When cubic niobium monocarbide (+1.5% uniaxial strain along [111]) is calculated with PBEsol, the V/N is 11.1 Å³ per atom. When unstrained NbC (Fm-3m) is measured, the volume is 11.16 Å³/atom (diffraction).
We ran MACE-MPA-0 (machine-learned potential) on CdS (R3m) (+0.75% biaxial strain in the (0001) plane) and found that its V/N is 26.6 Å³ per atom. Experiment gives unstrained CdS (F-43m) a volume of 24.81 Å³/atom (diffraction).
We ran PET-OMat-S (machine-learned potential) on InAl3Sb3As (P3m1) and found that its V/N is 29.9 Å³ per atom.
We ran PET-OMat-S (machine-learned potential) on Ba2NiCuAs2 (P-6m2) and found that its V/N is 25.0 Å³ per atom.
When RbNbS2 (P-6m2) is calculated with PBEsol, the V/N is 20.4 Å³ per atom.
We ran PBEsol on ilmenite-type nickel(II) titanate (+3% uniaxial strain along [1-100]) (remark: not the ground state) and found that its V/N is 9.9 Å³ per atom. In experiments on unstrained NiTiO3 (R-3), the volume is 10.08 Å³/atom (diffraction).
We ran r2SCAN on dicopper tin trisulfide (Cu2SnS3) (Cmc21) and found that its V/N is 20.0 Å³ per atom. When Cu2SnS3 (Cc) is measured, the volume is 20.11 Å³/atom (diffraction).
When Pt3Cu2 (R-3m) (at 8 GPa) is calculated with r2SCAN, the V/N is 13.5 Å³ per atom.
When CuAu-ordered copper indium sulfide (P-4m2) is calculated with TPSSh, the V/N is 21.6 Å³ per atom. Measurements on CuInS2 (I-42d) find a volume of 21.20 Å³/atom (diffraction).
We ran r2SCAN on MgGa2S3Te (P1) and found that its V/N is 24.8 Å³ per atom.
When Sc4HfTiIn6 (I4/mmm) (+0.75% biaxial strain in the (001) plane) is calculated with PBEsol, the V/N is 21.0 Å³ per atom.
When HgZn3SSe3 (Cm) is calculated with PBEsol, the V/N is 22.9 Å³ per atom.
We ran PET-MAD-S 1.6 (machine-learned potential) on In3GaSb2As2 (P3m1) and found that its V/N is 30.2 Å³ per atom.
When IrCuZn4 (P4/mmm) is calculated with vdW-DF-cx, the V/N is 16.3 Å³ per atom.
We ran r²SCAN+D3(BJ)-ATM on Ag2Zn2AlInSe6 (P1) and found that its V/N is 24.7 Å³ per atom.
When PbZn3TeSSe2 (Cm) is calculated with PBEsol+D3, the V/N is 24.3 Å³ per atom.